Simulation summary

compound  space group  system  experiment  method  result
rubidium tetraperoxotantalate  I$\bar{4}$2m, tetragonal  -  volume 16.76 Å³/atom (diffraction)  PBEsol  average volume per atom 17 A^3/atom
HoAlGe  Cmcm, orthorhombic  (010) surface plane  -  r²SCAN+rVV10  specific surface energy 1.6 J m⁻²
pseudobrookite magnesium dititanate  -  -  -  Boltzmann equation in r²SCAN  coherence fraction κ$_C$/(κ$_P$ + κ$_C$) at room temperature from r2SCAN BTE calculations 7.18 %; ratio of maximum to minimum directional lattice thermal conductivity at room temperature from the Boltzmann transport equation with the r2SCAN functional 1.18; lattice thermal conductivity along the least conductive direction at room temperature (r2SCAN) 9.24 W/(m K); average phonon broadening relative to mode frequency at room temperature from the BTE with the r2SCAN functional 2.89 %; average lattice thermal conductivity at room temperature from the Boltzmann transport equation with r2SCAN 9.93 W/(m K)
o-ScRuSi  -  spin-orbit: if heavy  -  r²SCAN  Allen-Dynes logarithmic average frequency ω$_{ln}$ (r2SCAN, any SOC correction included) 19.8 meV; London magnetic penetration depth of the defect-free crystal (r2SCAN plus any SOC correction) 77 nm; coherence length ξ of the defect-free superconductor from r2SCAN, with any correction for spin-orbit interaction 52 nm; spread of the SC gap Δ(k) over the FS (r2SCAN, incl. any SOC correction) 24 %; product λ⟨ω²⟩ of EPC constant and mean square phonon frequency in r2SCAN, with any SOC correction 391 meV²